formula; symmetry; case; method; remark; result; measured
Mo3 Ni2 Ru3; P4mm, #99; -; LDA; -; electronic DOS in a window of about ±0.2 eV centered on the Fermi energy 0.770 states/eV per atom; -
ScTiCu4Ga2; P4/mmm; -; r²SCAN; -; "electronic DOS in a window of about ±0.2 eV centered on the Fermi energy 0.464 states/eV per atom; spin polarization around the Fermi energy 27.63 %; largest single-site spin moment (m_max) 0.699 μB"; -
Hf2Sc4CuAu; Pmmm; +4.5% shear strain between [010] and [001]; r²SCAN; -; "electronic DOS in a window of about ±0.2 eV centered on the Fermi energy 0.967 states/eV per atom; strain energy per atom 6.875 meV per atom; shear stress 2.543 GPa"; -
alpha-Sn; Fd-3m; -; r²SCAN; -; "electronic DOS in a window of about ±0.2 eV centered on the Fermi energy 0.030 states/eV per atom; polycrystalline shear modulus in the Voigt-Reuss-Hill approximation 25.10 GPa; isotropic Young's modulus in the Voigt–Reuss–Hill (VRH) scheme 61.60 GPa; elastic stiffness coefficient c11 61.30 GPa; elastic stiffness coefficient c12 25.75 GPa; elastic stiffness coefficient c44 31.63 GPa"; "C11 = 69 GPa (inelastic neutron scattering), C12 = 29.3 GPa (semiconducting form), C44 = 36.2 GPa (semiconducting form); Sn (tetragonal (white tin), I41/amd): Young's modulus = 53 GPa; Sn (β, I41/amd): shear modulus = 18 GPa"
Ag4Co; Ibam; -; PBEsol; -; "electronic DOS in a window of about ±0.2 eV centered on the Fermi energy 0.720 states/eV per atom; spin polarization around the Fermi energy -58.66 %; largest single-site spin moment (m_max) 1.652 μB"; -
Ga2 Ir3 Ti5; P3m1, #156; -; r²SCAN; -; electronic DOS in a window of about ±0.2 eV centered on the Fermi energy 0.979 states/eV per atom; -
Al1 In2 Sb4 Y1; I4/mmm, #139; -; PBEsol; -; electronic DOS in a window of about ±0.2 eV centered on the Fermi energy 0.521 states/eV per atom; -
O6 Ti2 W1; P-31m, #162; -; LDA; -; "electronic DOS in a window of about ±0.2 eV centered on the Fermi energy 0.849 states/eV per atom; spin polarization around the Fermi energy 3.46 %; largest single-site spin moment (m_max) 0.159 μB"; -
Pt1 Te4 Ti1; P2/m, #10; at a pressure of 6 GPa; r2SCAN+D3(BJ); -; electronic DOS in a window of about ±0.2 eV centered on the Fermi energy 0.523 states/eV per atom; -
Al6 Mg2 N1; Fm-3m, #225; in the Mg2Sc6N lattice; PBEsol; -; "electronic DOS in a window of about ±0.2 eV centered on the Fermi energy 0.430 states/eV per atom; elastic stiffness coefficient c11 -8.13 GPa; elastic stiffness coefficient c12 8.23 GPa; elastic stiffness coefficient c44 -1.68 GPa"; -
Cr3Al2B2; Cmmm; -; optPBE-vdW; not the ground state; "electronic DOS in a window of about ±0.2 eV centered on the Fermi energy 0.656 states/eV per atom; spin polarization around the Fermi energy -17.62 %; largest single-site spin moment (m_max) 2.142 μB"; -
Co4 Ru5; I4/mmm, #139; -; SOGGA; -; electronic DOS in a window of about ±0.2 eV centered on the Fermi energy 1.210 states/eV per atom; -
Bi3 Cd4 Cs1; P4/mmm, #123; -; HSE06; -; electronic DOS in a window of about ±0.2 eV centered on the Fermi energy 0.089 states/eV per atom; -
Ca1 Ge2 Ni1; Cmcm, #63; -; r²SCAN; -; "electronic DOS in a window of about ±0.2 eV centered on the Fermi energy 0.419 states/eV per atom; polycrystalline shear modulus in the Voigt-Reuss-Hill approximation 42.57 GPa; isotropic Young's modulus in the Voigt–Reuss–Hill (VRH) scheme 109.5 GPa; Poisson's ratio from the Hill-averaged bulk and shear moduli 0.286; polycrystalline longitudinal sound velocity 5.053 km/s; transverse sound velocity vt of the polycrystalline aggregate 2.766 km/s"; -
As1 Au1 C2 Ti4; P-6m2, #187; in the Ti4AuAsN2 lattice; PBEsol; -; electronic DOS in a window of about ±0.2 eV centered on the Fermi energy 0.698 states/eV per atom; -
ordered RbCu3Sn0.5Ge0.5; R3m, #160; -; r²SCAN; -; electronic DOS in a window of about ±0.2 eV centered on the Fermi energy 0.209 states/eV per atom; -